Simulation summary

CoCuAg₂ (Fm-3m, no. 225) was studied in DFT-PBEsol, where its ρ_calc equals 10.11 g/cm³, its average nearest-neighbor distance ⟨d_NN⟩ equals 2.623 Å, its cell length a equals 6.058 Å and its average of the 8 shortest interatomic distances from the Ag site equals 2.623 Å. wurtzite GaN (P63mc) was studied in GFN1-xTB (tight binding), where its volume equals 13 A^3/atom. As measured, it has a volume of 11.52 Å³/atom (diffraction). BaCu2S2 (I4/mmm) was studied in DFT-PBE, where its calculated VBM–CBM gap equals 0.6 eV. Experimentally, BaCu2S2 (α, Pnma) has a band gap of 2.3 eV. Within PET-MAD-S 1.6 (machine-learned potential), zincblende InP is found to have a volume of 26 A^3/atom. When it is measured, the volume is 25.03 Å³/atom (diffraction). MgPbSe2 (R-3m) was studied in DFT-PBE (remark: doubtful: it includes the strain energy of another functional's geometry), where its formation energy per atom equals -0.9 eV per atom. Within DFT-r2SCAN, CsCl-type LaZn is found to have a cell length a of 3.753 Å, a ρ_calc of 6.416 g/cm³ and an average nearest-neighbor distance ⟨d_NN⟩ of 3.250 Å. When it is measured, a = 3.758 Å (cubic). Within DFT-PBE, ordered In₀.₅Ga₀.₅Te (P4/mmm, no. 123) is found to have a calculated VBM–CBM gap of 0.0 eV. γ-VH₂ was studied in DFT (LDA) (remark: without LO-TO splitting), where its maximum zone-center phonon frequency (no LO-TO splitting) equals 1409 1/cm. w-BN (P63mc) was studied in r2SCAN+rVV10, where its volume equals 6 A^3/atom. Experiment gives BN (F-43m) a volume of 5.91 Å³/atom (diffraction). Within DFT-PBEsol, B2 AuZn is found to have a cell length a of 3.128 Å, a ρ_calc of 14.23 g/cm³ and an average nearest-neighbor distance ⟨d_NN⟩ of 2.709 Å. When it is measured, a = 3.146 Å (B2 (CsCl type)). AlBAs₂ (P3m1, no. 156) was studied in GW (G₀W₀@PBE), where its calculated VBM–CBM gap equals 0.8 eV. ScBi (Fm-3m, no. 225) (keeping the ScSb lattice) was studied in WC, where its electronic DOS in a window of about ±0.2 eV centered on the Fermi energy equals 0.194 states/eV per atom and its mean magnitude of the group velocity on the Fermi surface equals 6.851 10⁵ m/s.